Compound, Space group, System, Functional, Remark, Result, measured
CaO4S, F-43m, -, DFT-PBE, without LO-TO splitting, top zone-centre optical mode 1058 cm-1, CaO4S (Cmcm): highest zone-centre phonon = 1160 cm⁻¹ (Raman)
ordered WS1.5Se0.5, P3m1, -, HSE06@PBE, -, calculated bandgap energy 1.27 eV, -
t-O2Zr, -, -0.8% biaxial strain in the (001) plane, PBE0@PBE, -, calculated bandgap energy 6.83 eV, "unstrained O2Zr (tetragonal, P42/nmc): band gap = 5.8 eV"
BrF6K2Te, Fm-3m, at 2 GPa, DFT-PBEsol, -, volume 21.3 Å³ per atom, -